Calculations on B₄As₃Sb (Cm, No. 8) (-3% biaxial strain parallel to (001)) with PET-MAD-S 1.6 (machine-learned potential) yield an energy difference ΔE with respect to the unstrained lattice of 25.14 meV per atom and a mean biaxial stress (tension positive) of -9.638 GPa. Calculations on w-BN (+2.4% [11̄00] uniaxial strain, lateral dimensions fixed) with GGA-PBE yield a static dielectric constant ε0 of 7.0. In experiments on unstrained BN (hexagonal, P63/mmc), the static permittivity is 4 (ceramic, at 1 MHz, hot-pressed). Calculations on SnGa₂NiO₆ (P6̄m2, No. 187) with r²SCAN yield a DOS within ~0.2 eV of EF of 0.110 states/eV per atom. With TPSS, we obtain for Al₂SrSi₂ (P3̄m1, No. 164) (under 3 GPa pressure) a DOS within ~0.2 eV of EF of 0.138 states/eV per atom. With GW (G0W0 from PBE), we obtain for TiGeO₄ (Cmmm, No. 65) a calculated minimum direct band gap of 2.735 eV. Calculations on hexagonal WN (P6̄m2, No. 187) (+3% biaxial strain parallel to (0001)) with GGA-PBE yield an atomic volume of 10.7 Å³ per atom. When unstrained WN (P-6m2) is measured, the volume is 10.23 Å³/atom (diffraction). With GGA-PBE, we obtain for Bi2Al4O9 (Pbam) (+2% uniaxial strain along [010]) an electron band mass of 0.59 m_0. Calculations on Ba₄ScSbTa₂O₁₂ (P4/mmm, No. 123) (ε_[110] = -2%, uniaxial) with SevenNet-0 (machine-learned potential) yield an atomic volume of 14.9 Å³ per atom. Calculations on HgPb₂STe₂ (P3m1, No. 156) with GGA-PBEsol yield a hole effective mass mh* harmonically averaged over directions of 0.175 m_0. With PBE+D3, we obtain for a free-standing 2D crystal of Sb₂STe₂ (under an in-plane biaxial strain of +2.25%) an energy difference ΔE with respect to the unstrained lattice of 7.974 meV per atom and an average in-plane stress (tensile positive) of 1.789 N/m. Calculations on ZnHgSTe (P3m1, No. 156) with Stillinger-Weber (force field) yield a G_VRH of 22.02 GPa, a Young's modulus (Voigt–Reuss–Hill average) of 60.15 GPa, a single-crystal elastic constant C11 of 109.8 GPa, a single-crystal elastic constant C12 of 65.82 GPa, a single-crystal elastic constant C13 of 56.03 GPa and a single-crystal elastic constant C33 of 100.6 GPa. Calculations on spinel Si₃N₄ ((001) in-plane biaxial strain of +1.5%, no out-of-plane cell relaxation) with GGA-PBEsol (remark: doubtful) yield a hole effective mass mh* harmonically averaged over directions of 0.775 m_0.